How well do first-principles methods describe Cu(IO3)(OH) (Pnma)?

Density
- calculated, r²SCAN: 4.85 g/cm³
- calculated, r²SCAN+rVV10: 5.13 g/cm³
- lab: 4.77 g/cm³ (salesite)
- lab: 4.888 g/cm³ (salesite, single crystal, calculated from X-ray cell)
- lab: 4.9 g/cm³ (salesite, single crystal, calculated from X-ray cell)

Volume
- calculated, r²SCAN+rVV10: 11.82 Å³/atom
- calculated, r²SCAN: 12.5 Å³/atom
- lab: 12.35 Å³/atom (diffraction)